MnRuZn₃Sn₂ (space group Pnma) was studied in PBE, where its largest local magnetic moment (spin contribution) equals 2.830 Bohr magnetons.
Within LAK, face-centered cubic Pt is found to have an average volume per atom of 16.1 Å³/atom. Measurements on it find a volume of 15.09 Å³/atom (diffraction).
A sheet of AlGa₂Sb₃S₉ was studied in r²SCAN (remark: doubtful), where its ionization potential equals 6.10 eV.
Cs2Hg2Sb2SeS5 (space group Cm) was studied in LDA, where its ΔE_f equals -0.60 eV/atom.
beta-Sn3N4 (space group P63/m) was studied in MACE-MPA-0+D3(BJ) (machine-learned potential), where its frequency of the lowest Γ-point optical mode (negative values denote imaginary frequencies) equals -79.51 cm⁻¹.
Al2ScIn3N6 (space group C2) was studied in r²SCAN, where its average distance from the Al site to its 6 nearest neighbors equals 2.147 Å.
Ni₂InSn (space group Fm-3m) (ε_biax = +2% in the (001) plane) was studied in vdW-DF-cx, where its electronic DOS in a window of about ±0.2 eV centered on the Fermi energy equals 0.326 states/eV per atom, its mean Fermi velocity ⟨v_F⟩ equals 7.883 10⁵ m/s, its strain energy equals 4.890 meV/atom and its average of the two in-plane principal stresses (tension taken as positive) equals 2.464 GPa.
Within PBEsol, CoCu₃ (space group P4/mmm) is found to have a net spin moment of 0.41 μ_B/atom.
cubic perovskite BaTiO₃ (-0.5% uniaxial deformation along [110]) was studied in PBEsol, where its effective mass of electrons equals 0.57 m0. Measurements on BaTiO3 (P4mm) find an electron mass of 6.5 m_e (n-type).
Within r²SCAN, a sheet of ordered AlTe₀.₅Se₀.₅ is found to have an effective mass of electrons of 0.43 m0.
LiV₂O₄ (space group Fd-3m) (starting from the Imma phase) was studied in r²SCAN, where its electronic DOS in a window of about ±0.4 eV centered on the Fermi energy equals 0.346 states/eV per atom, its spin polarisation in the vicinity of the Fermi level equals 95.47 % and its largest local magnetic moment (spin contribution) equals 1.424 Bohr magnetons.
KCuH₃ (space group Pm-3m) was studied in PET-OMat-S (machine-learned potential) (remark: without LO-TO splitting), where its maximum zone-center phonon frequency (no LO-TO splitting) equals 977 cm⁻¹.
A sheet of CdSn₃O₄ (uniaxial ΔL/L_0 = -1% along the in-plane direction orthogonal to a shortest lattice vector) was studied in PBEsol, where its strain energy equals 0.935 meV/atom and its σ_2D (uniaxial, tensile positive) equals -0.648 N/m.
CoNiCuAl (space group P4mm) was studied in EAM (force field) (remark: doubtful: it relaxed to a cell whose proportions differ from the given one's by over 8%), where its average volume per atom equals 12.6 Å³/atom.
Within PBEsol, LiGaS2 (space group P-3m1) is found to have a frequency of the lowest Γ-point optical mode (negative values denote imaginary frequencies) of 149.4 cm⁻¹, an ε_∞ (isotropic average) of 7.466, a static refractive index n(0) averaged over directions of 2.732 and a birefringence (n_e − n_o) of -0.259.
Within PBEsol, beta-Fe₂PO₅ (ε_biax = +1% in the (001) plane) is found to have an average volume per atom of 11.2 Å³/atom. In experiments on unstrained Fe2PO5 (I41/amd), the volume is 11.13 Å³/atom (17 K, diffraction).